Formula, Space group, System, experiment, Functional, Remark, Result
rock-salt InAs, -, "(001) slab, slab thickness = 11.5 Å", "InAs (zincblende, F-43m): work function = 4.55 eV", PBE+D3(BJ), -, work function 4.5 eV
SnSiO4, Pc, "(010) surface, 16.0 Å film", -, HSE06@PBE, -, electron affinity 5.2 eV
hcp Cu, -, "(10-11) slab, slab thickness = 7.9 Å", "bulk Cu (phase not stated): band gap = 0 eV (a metal, no gap)", SCAN, -, calculated VBM–CBM gap 0.0 eV
rhombohedral SnSi6C7, #160, -, -, LDA, doubtful: it includes the strain energy of another functional's geometry, E_f 0.0 eV per atom
orthorhombic PtPdGeSi, #31, "(100) slab, slab thickness = 7.2 Å", -, PBEsol, -, calculated VBM–CBM gap 0.0 eV
orthorhombic TiRuGe2O8, #44, -, -, SevenNet-0 (machine-learned potential), -, transverse sound velocity vt of the polycrystalline aggregate 3.978 km s⁻¹; Debye temperature (elastic) 607.4 K
SnS, Pnma, "(010) surface, 8.0 Å film", "SnS (Pnma): electron affinity = 3.65 eV (single crystal, 300 K, XPS and IPES)", PBE0@PBE, -, electron affinity 3.6 eV
K4Na4Si3GeAs8, C2, -, -, PBE, -, E_f -0.4 eV per atom
HfGeO4, Cmmm, "(100) surface, 13.2 Å film", -, PBE, -, calculated VBM–CBM gap 1.1 eV
GeSi3, P-4m2, "neutral O interstitial, 32-atom cell, Ge-rich", -, revPBE, doubtful: it includes the strain energy of another functional's geometry, formation energy E_f -2.1 eV
orthorhombic Na3PN2O6, #44, "(010) slab, slab thickness = 15.7 Å", -, optB86b-vdW, doubtful: it includes the strain energy of another functional's geometry, surface energy 0.3 J/m^2
rhombohedral Si2CGe, #160, "neutral C_Si (next to 1 C), 28-site supercell", -, r2SCAN, -, average outward displacement of the defect's nearest neighbors -0.306 angstrom; maximum host-atom displacement Δr_max 0.315 angstrom
monoclinic TiSn2S6, #12, "Al_Sn, 1 in every 6 substituted", -, LDA, -, substitution energy E_sub -1.4 eV
GaSb, -, "(110) slab, slab thickness = 10.8 Å", "bulk GaSb (zinc blende, F-43m): band gap = 0.73 eV (300 K, direct)", r2SCAN, -, calculated Eg (direct) 1.041 eV
tetragonal HfTa2C3, #139, "neutral Ta_Hf, relative to the pure elements, supercell of 30 atoms", -, PET-OMAD-S (machine-learned potential), -, formation energy E_f 0.7 eV
TaWN2, Pmm2, "Sb substituting for W, 12.5% Sb", -, r2SCAN, -, DOS within ~0.4 eV of EF 0.324 states/eV per atom
GeSb2SeTe3, -, 2D sheet, -, PBEsol, -, cell length a 4.127 angstrom; vertical distance between the top and bottom atoms 10.85 angstrom
tetragonal AuGaGeSe4, #82, "neutral V_Se, 35-site supercell", -, PBE+D3, -, calculated largest spacing between adjacent energy levels near the Fermi level 0.576 eV; calculated HOMO-LUMO gap 0.576 eV
rhombohedral Zr2PdNiSn2, #160, -, -, PBEsol, -, cell length a 4.377 angstrom; length of lattice vector c 21.45 angstrom
Ge5SiP6, -, 2D sheet, -, PBE, -, valence band maximum below the vacuum level 5.5 eV
orthorhombic NbW, #65, -, -, r2SCAN+SOC, -, DOS within ~0.2 eV of EF 0.640 states/eV per atom; average vF 7.150 10⁵ m/s
Sn, Fm-3m, -, Sn (I41/amd): volume = 27.05 Å³/atom (diffraction), PET-OMAD-S (machine-learned potential), -, mean atomic volume 26 Å³/atom
orthorhombic Ba2TeS5, #35, -, -, PBE, -, E_f -1.2 eV per atom
orthorhombic Na2SeO4, #70, "neutral Na_i, relative to the pure elements, supercell of 28 atoms", -, PBE, -, formation energy E_f 0.4 eV